Crystal; Space group; Case; Theory; Calculated band gap [eV]; expt.
rock salt NaBr; -; -; M05; 6.79; band gap = 7.1 eV
Y2Se3; Fddd; -; DSH; 2.67; -
AgGaSeTe; Cc; -; HLE17; 0.95; -
Ge2Sn4Se5Te; P3m1; under biaxial strain of -1% in the (11-20) plane; HSE06 hybrid DFT; 0.39; -
CdCN2; I-4m2; -; M06-SX; 3.47; -
In2Ti2O7; C2/m; -; HSE06 hybrid DFT; 4.88; -
ordered Hf0.5Zr0.5TiAs; I4mm; external pressure of 10 GPa; HSE06 hybrid DFT; 0.00; -
AlB3N4; P-43m; ε = -1.5% along [110], all other strain components zero; HSE06 hybrid DFT; 4.85; -
SrPtF; R-3m; -; B1WC; 0.61; -
AgAlSiSe4; I-4; -; B1WC; 3.01; -
SrZnO2; Cmcm; -; PBEsol+D3(BJ); 2.04; SrZnO2 (Pnma): band gap = 3.95 eV (nanostructure, optical absorption edge)
Mg2Ir3Sb; P-3m1; -; vdW-DF-cx; 0.00; -
AlNi; R-3m; -; HSE06 hybrid DFT; 0.00; AlNi (CsCl structure, Pm-3m): band gap = 0 eV (metallic, no gap)
ordered ZnSe0.125Te0.875; P3m1; -; rVV10; 0.55; -
Pd3In; Pm-3m; under biaxial strain of -0.75% in the (111) plane; OFR2; 0.00; -
ordered Rb0.5Na0.5Au2P; I-4; -; GW (G0W0 from r2SCAN); 0.74; -